| Compound | Symmetry | Case | Theory | Result | measured |
|---|---|---|---|---|---|
| KAs4O6I | P6/mmm | - | r²SCAN+rVV10 | computed band gap E_g 3.03 eV | - |
| CaV2O5 | Pmmn | - | DFT (r2SCAN) | V/N 12.4 Å^3/atom | - |
| Cs2PdI4 | I4/mmm | - | DFT (r2SCAN) | formation energy per atom -1.15 eV atom⁻¹ | - |
| orthorhombic Al1 Br1 Te1 | Pnma, no. 62 | - | r²SCAN+D4 | ΔE for Br(s) release 1.69 eV atom⁻¹; first-step mass loss due to Br release 22.7 % | - |
| hexagonal B4 Li1 V1 | P6/mmm, no. 191 | - | DFT (r2SCAN) | incompressibility 146 GPa | - |
| Li2CoSiO4 | I-42m | - | r²SCAN+U | density 3.39 g/cm3; E_hull (compound itself excluded from the hull) -9 meV atom⁻¹ | - |
| tetragonal Cr1 Cs1 F3 | P4/mmm, no. 123 | - | hybrid DFT (HSE06) | redshift of the HSE06 gap E_g upon FM alignment of the moments 1.05 eV; HSE06 band gap in the ferromagnetic state 2.24 eV | - |
| Ta8HgSe | P4mm | - | r²SCAN+rVV10 | formation energy per atom -0.07 eV atom⁻¹ | - |
| Ac4C2Cl5 | C2/m | - | DFT (r2SCAN) | V/N 27.3 Å^3/atom | - |
| BaGa2Se4 | Cccm | - | DFT (r2SCAN) | formation energy per atom -1.28 eV atom⁻¹ | - |
| hexagonal F6 Ge1 K2 | P63mc, no. 186 | - | HSEsol | formation energy per atom -2.90 eV atom⁻¹ | F6 Ge1 K2 (P-3m1): formation enthalpy = -2603 kJ/mol (298 K) |
| rhombohedral N2 Ta2 Ti1 | R-3m, no. 166 | - | DFT (r2SCAN) | net magnetization 0.00 μB per atom | - |
| rhombohedral F1 Mn1 | R-3m, no. 166 | start: HSE06 | DFT (HSE06) | HSE06 starting-point band gap for G0W0 1.81 eV | - |
| zinc-blende CdS | F-43m, no. 216 | - | HSEsol | V/N 24.6 Å^3/atom | volume = 24.81 Å³/atom (diffraction) |
| tetragonal As2 Fe1 Mn1 Na1 | P42/mmc, no. 131 | - | DFT (r2SCAN) | largest atomic magnetic moment 3.54 Bohr magnetons; spontaneous magnetization 0.00 T; magnitude of the spin polarization at the Fermi level 0.0 %; lowest energy among non-FM spin configurations, referenced to FM -245 meV per magnetic atom | - |
| trigonal Ba2 Ga1 H1 Sn3 | P3m1, no. 156 | - | DFT (r2SCAN) | formation energy per atom -0.65 eV atom⁻¹ | - |